Simulation summary

We ran LAK on Ti2AlN MAX phase and found that its G (polycrystalline average) is 133 GPa, its Young's modulus of a randomly oriented polycrystal is 315 GPa, its polycrystalline Poisson's ratio ν is 0.187, its single-crystal elastic constant C11 is 340 GPa, its single-crystal elastic constant C12 is 70.7 GPa and its single-crystal elastic constant C13 is 92.5 GPa. Experiment gives it a shear modulus of 120 GPa (211 MAX phase), a Young's modulus of 277 GPa (ultrasonic pulse echo) and a Poisson's ratio of 0.238 (ultrasonic pulse echo).
When YAG (Y3Al5O12) (Ia-3d) is calculated with PBE0, the G (polycrystalline average) is 113 GPa, the Young's modulus of a randomly oriented polycrystal is 283 GPa, the polycrystalline Poisson's ratio ν is 0.247, the single-crystal elastic constant C11 is 334 GPa, the single-crystal elastic constant C12 is 113 GPa and the single-crystal elastic constant C13 is 113 GPa. Experiment gives it a shear modulus of 112 GPa (garnet, single crystal, average from measured elastic constants, Brillouin scattering), a Young's modulus of 282 GPa (garnet, single crystal), a Poisson's ratio of 0.25 (single crystal), a C11 of 328.1 GPa (single crystal) and a C12 of 111.2 GPa (295 K).